HSE06 hybrid DFT run on HgAs (space group P-3m1, No. 164) finished: computed bandgap = 0.53 eV
G0W0 with spin-orbit coupling run on rutile-type CaBr2 (space group P42/mnm) finished: computed bandgap = 7.27 eV
r2SCAN meta-GGA run on MgHf2H6 (space group R-3m, No. 166) finished: computed bandgap = 0.00 eV
HSE06 hybrid DFT run on GeOF2 (space group C2/c, No. 15) finished: computed bandgap = 4.56 eV
HSE06 hybrid DFT run on beta-KSiH3 (space group Pnma) finished: computed bandgap = 2.83 eV
HSE06 hybrid DFT run on K10Zn4Ge4Se3S14 (space group R3m, No. 160) finished: computed bandgap = 2.95 eV
HSE06 hybrid DFT run on BaWO3F2 (space group P21, No. 4) finished: computed bandgap = 5.08 eV
HSE06 hybrid DFT run on Sn3GeO8 (space group Immm, No. 71) finished: computed bandgap = 2.84 eV
HSE06 with spin-orbit coupling run on GeTe (space group Cmc21, No. 36) finished: computed bandgap = 0.82 eV; vs experiment: GeTe (distorted rock salt, R3m): band gap = 0.6 eV
r2SCAN+U run on Co3Mn7O11 (space group Pm, No. 6) finished: computed bandgap = 0.07 eV
HSE06 hybrid DFT run on Ca3Mg2Cu2Sb4 (space group P-3m1, No. 164) finished: computed bandgap = 0.64 eV
r2SCAN meta-GGA run on NaBiS2 (space group R-3m) finished: computed bandgap = 1.82 eV; vs experiment: NaBiS2 (alloy, Fm-3m): band gap = 1.4 eV (nanostructure, optical absorption)